{"compound": "Pt₂Ru₂GeSi₃", "space_group": "Pm, No. 6", "system": "-1.5% (001) biaxial strain", "method": "DFT (PBE)", "V/N [Å³/atom]": 14.5}
{"compound": "tetragonal WSi₂", "system": "+2% strain applied along the [001] axis", "method": "DFT (PBEsol)", "mean transverse strain ε_trans [%]": -0.345}
{"compound": "LaAlSi", "space_group": "I41md", "system": "+2% biaxial strain in the (001) plane", "expt.": "unstrained LaAlSi (body-centered tetragonal, LaPtGe-type, I41md): highest zone-centre phonon = 422 cm⁻¹ (single crystal, 300 K, polarized Raman spectroscopy)", "method": "DFT (PBE)", "remark": "without LO-TO splitting", "maximum zone-center phonon frequency (no LO-TO splitting) [cm^-1]": 415}
{"compound": "CdSnO₂", "space_group": "P2₁/m, No. 11", "system": "under 9 GPa", "method": "PBE+D3(BJ)", "V/N [Å³/atom]": 15.2}
{"compound": "rutile TiO2", "space_group": "P42/mnm", "system": "+1.5% uniaxial strain along [001]", "method": "DFT (PBE)", "remark": "doubtful: it includes the strain energy of another functional's geometry", "energy difference ΔE with respect to the unstrained lattice [meV atom⁻¹]": -0.318}
{"compound": "ZnScAlO4", "space_group": "R3m", "method": "DFT (PBEsol)", "density [g/cm3]": 4.213, "nearest-neighbor distance averaged over all atoms [Å]": 1.971, "cell length a [Å]": 3.250, "lattice parameter c [Å]": 26.02, "mean distance d_avg of the 4 nearest atoms from the Zn site [Å]": 1.988}
{"compound": "Zr₃SiO₈", "space_group": "Immm, No. 71", "method": "rigid-ion Morse (force field)", "V/N [Å³/atom]": 11.7}
{"compound": "HgCd₃S₃Se", "space_group": "P3m1, No. 156", "method": "optB88-vdW", "V/N [Å³/atom]": 27.6}
{"compound": "InGaPAs", "space_group": "Pmn21", "system": "+2% biaxial strain in the (001) plane, other dimensions held", "method": "PET-MAD-S 1.6+D3(BJ) (machine-learned potential)", "energy difference ΔE with respect to the unstrained lattice [meV atom⁻¹]": 8.368, "avg. in-plane stress (+ = tension) [GPa]": 2.696}
{"compound": "SrPb", "space_group": "Cmcm, No. 63", "method": "DFT (PBE)", "calculated E_gap [eV]": 0.00}
{"compound": "AsGa₂BN₄", "space_group": "Pm, No. 6", "system": "in the InGa₂BN₄ lattice", "method": "LAK", "remark": "doubtful: this method may have relaxed the cell to another structure than the given one", "calculated minimum vertical band gap [eV]": 2.146}
{"compound": "AlNbO₄", "space_group": "P4̄m2, No. 115", "method": "DFT (PBEsol)", "remark": "without LO-TO splitting", "maximum zone-center phonon frequency (no LO-TO splitting) [cm^-1]": 736}
{"compound": "TaNBr", "space_group": "Cmmm, No. 65", "system": "under 4 GPa", "method": "DFT (PBE)", "DOS near EF (about ±0.2 eV) [states/eV per atom]": 0.411}
{"compound": "GeZrN₂", "space_group": "P6̄m2, No. 187", "method": "PW91", "average Fermi velocity [10⁵ m/s]": 2.577}
{"compound": "NiAl₂", "space_group": "Immm, No. 71", "system": "-1.6% (001) biaxial strain", "method": "r2SCAN meta-GGA", "V/N [Å³/atom]": 12.9}
{"compound": "In₂GaAlAs₃P", "space_group": "Cm, No. 8", "system": "+2.4% (001) biaxial strain", "method": "DFT (PBEsol)", "energy difference ΔE with respect to the unstrained lattice [meV atom⁻¹]": 9.586, "avg. in-plane stress (+ = tension) [GPa]": 2.537}
{"compound": "Ti₂PdZn", "space_group": "P4/mmm, No. 123", "system": "(001) plane strained biaxially by +2%, remaining dimensions unchanged", "method": "DFT (PBEsol)", "remark": "without LO-TO splitting", "maximum zone-center phonon frequency (no LO-TO splitting) [cm^-1]": 238}
{"compound": "InGa₃O₆", "space_group": "R3, No. 146", "expt.": "(In0.25Ga0.75)2O3 (alloy): band gap = 4.55 eV (film)", "method": "HSE06@PBE", "calculated E_gap [eV]": 3.43}
{"compound": "Al3PAs2", "space_group": "I-4m2", "method": "PET-OMAD-S (machine-learned potential)", "V/N [Å³/atom]": 22.0}
{"compound": "L12 Pt3Fe", "space_group": "Pm-3m", "method": "EAM (force field)", "remark": "not the ground state", "longitudinal wave speed cL in a polycrystal [km s⁻¹]": 4.456, "transverse acoustic velocity vT in polycrystalline form [km s⁻¹]": 2.025, "elastic Debye temperature θD [K]": 282.6}
{"compound": "Ca₂InTaO₆", "space_group": "P4/mmm, No. 123", "method": "DFT (PBE)", "V/N [Å³/atom]": 13.6}
{"compound": "Pb₂HfTiO₆", "space_group": "R3m, No. 160", "system": "+0.5% (112̄0) biaxial strain", "method": "PET-OMat-S (machine-learned potential)", "V/N [Å³/atom]": 13.7}
{"compound": "PbSiCS", "system": "sheet", "method": "WC", "remark": "doubtful", "CBM depth below vacuum [eV]": 3.91}
{"compound": "HoCoNi₈Pb₂", "space_group": "I4₁/amd, No. 141", "method": "DFT (PBE)", "E_form [eV per atom]": 0.08}